Simulation summary

* stishovite (SiO₂) in P4₂/mnm: HSE06@PBE calculated electronic band gap 7.5 eV; vs measured: optical gap 8.75 eV (single crystal, 290 K, optical absorption threshold)
* matlockite-type SrFCl in P4/nmm: PBEsol calculated electronic band gap 5.7 eV
* LiAg in Pm-3m, on the lattice of ScAg: PBE+SOC calculated electronic band gap 0.0 eV
* Nowotny–Juza LiZnN: PBE0 calculated electronic band gap 2.5 eV; vs measured: band gap 1.98 eV (photoacoustic spectroscopy)
* MgHgS₂ in P-4m2, -3% axial strain in the [001] direction: PBE+D3(BJ) calculated electronic band gap 1.1 eV
* fluorite-type HgF₂: MS2 calculated electronic band gap 1.2 eV
* half-Heusler LiAlGe: LDA calculated electronic band gap 0.0 eV
* zinc-blende BN, -3% equibiaxial strain in (110): GW (G0W0 from PBE) calculated electronic band gap 5.7 eV; vs measured: unstrained BN (cubic, F-43m): band gap 6.36 eV (indirect)
* TaWGe₄ in P4/mmm: PBE calculated electronic band gap 0.0 eV
* Y₂Si in R-3m: r2SCAN calculated electronic band gap 0.0 eV
* GaBNP in P3m1, -1.5% equibiaxial strain in (0001): HSE06@PBE calculated electronic band gap 1.4 eV
* LuN in Fm-3m: PBE calculated electronic band gap 0.0 eV; vs measured: band gap 1.55 eV (rock-salt)